Y₂CF₂ (R-3m, #166) was studied in vdW-DF3-opt2, where its computed band gap equals 0.96 eV.
Li₂MoRuAl₄ (Cmmm, #65) was studied in r²SCAN, where its computed band gap equals 0.00 eV.
Within r2SCAN+rVV10, KBrCl₄ (I4/mcm, #140) is found to have a computed band gap of 2.34 eV.
InAlSb₂ (P-4m2, #115) was studied in r2SCAN+rVV10, where its computed band gap equals 1.00 eV.
Cs₄HgS₂ (P3m1, #156) was studied in r2SCAN+rVV10, where its computed band gap equals 1.48 eV.
molybdenum(IV) selenide (MoSe₂) (P-6m2, #187) was studied in HSE, where its computed band gap equals 1.62 eV. When MoSe2 (P-6m2) is measured, the optical gap is 1.56 eV (film, 1 layer, micro-photoluminescence peak).
Within HSE, Cs₂GeBrCl₃ (Cm, #8) is found to have a computed band gap of 2.86 eV.
lead diformate (Pb(HCO₂)₂) (Imm2, #44) was studied in HSE, where its computed band gap equals 4.98 eV.
CoNiP (P4/nmm, #129) was studied in r²SCAN, where its computed band gap equals 0.00 eV.
Within r2SCAN+rVV10, TbOBr (R-3m, #166) (remark: 4f levels left out) is found to have a computed band gap of 3.98 eV.
Within HSE, stannic sulfide (SnS₂) (Fd-3m, #227) is found to have a computed band gap of 2.02 eV. In the lab, SnS2 (CdI2 type, P-3m1) shows a band gap of 2.22 eV (single crystal, 300 K, indirect, allowed transitions, optical absorption).
Within r2SCAN+rVV10, ZnSnS₃ (R3m, #160) is found to have a computed band gap of 0.08 eV.
Within HSE, YbB₂S₄ (I422, #97) is found to have a computed band gap of 1.98 eV.
Within GGA-PBEsol, RhSiP (F-43m, #216) is found to have a computed band gap of 0.00 eV.
Within r2SCAN+rVV10, Na₂PdSb₂ (Cmcm, #63) is found to have a computed band gap of 0.15 eV.
Within r2SCAN+rVV10, SnGeSe2 (Pmc21) is found to have a computed band gap of 0.94 eV.
Within r²SCAN, PtOsO₄ (Cmmm, #65) is found to have a computed band gap of 0.00 eV.
Within HSE, ZnZrS2Cl2 (P-3m1) is found to have a computed band gap of 1.86 eV.
Within HSE, manganese(III) bromide (MnBr₃) (P-31m, #162) is found to have a computed band gap of 0.00 eV.
Within vdW-DF-cx, Ag₂BrCl (P4mm, #99) is found to have a computed band gap of 0.93 eV.
LiGaGe₂N₄ (I-4, #82) was studied in HSE, where its computed band gap equals 3.85 eV.
Within DD-r2SCANH with spin-orbit coupling, Li₂Mg₅Ge₂Te₈ (P-3m1, #164) is found to have a computed band gap of 1.55 eV.
Within r2SCAN+rVV10, Sr₂CaH₆ (P-3m1, #164) is found to have a computed band gap of 0.86 eV.
KMgBr3 (P63/mmc) was studied in HSE, where its computed band gap equals 5.07 eV.
Within HSE, Ba2PtS3 (Immm) is found to have a computed band gap of 0.16 eV.
LiSrBi (P4/nmm, #129) was studied in HSE, where its computed band gap equals 1.18 eV.
Within r²SCAN, Th₅Ge₃ (P6₃/mcm, #193) is found to have a computed band gap of 0.00 eV.
sodium calcium orthosilicate (Na₂CaSiO₄) (P2₁3, #198) was studied in DD-r2SCANH, where its computed band gap equals 7.28 eV.
SmCrSe₃ (Pnma, #62) was studied in HSE (remark: 4f levels left out), where its computed band gap equals 0.68 eV.
YC₄ (Cmcm, #63) was studied in r²SCAN, where its computed band gap equals 0.00 eV.
NaH2S(SeH) (Cc) was studied in DD-RSH-CAM with spin-orbit coupling, where its computed band gap equals 5.30 eV.
Within DD-r2SCANH with spin-orbit coupling, Tl2MoO4 (C2) is found to have a computed band gap of 4.49 eV.